compound, symmetry, system, measured, theory, computed band gap [eV]
scheelite-type O4ScV(101) surface, I4_1/a, 4.4 Å film, "bulk O4ScV (I41/amd): optical gap = 3.49 eV (77 K, lowest band of the luminescence excitation spectrum)", HISS, 5.66
monoclinic CsK2Pt2RbTe4, C2, -, -, DFT (PBEsol), 0.85
InZn3, -, "(001)-oriented film, about 8 Å thick, with Cd for the outermost In", -, hybrid DFT (HSE06), 0.00
Ta3WMo2, P4/mmm, -, -, HISS, 0.00
rhombohedral CuPd2Sn4(10-11) surface, R-3m, 3.7 Å film, -, hybrid DFT (HSE06), 0.00
orthorhombic MgNiO3(100) surface, Pnma, 5.1 Å film, -, PBEsol+DMFT, 0.68
tetragonal AgAlLa4(110) surface, P4/mmm, 5.4 Å film, -, hybrid DFT (HSE06), 0.00
cubic GaIrTiZn(110) surface, F-43m, 10.8 Å film, -, HISS+SOC, 0.00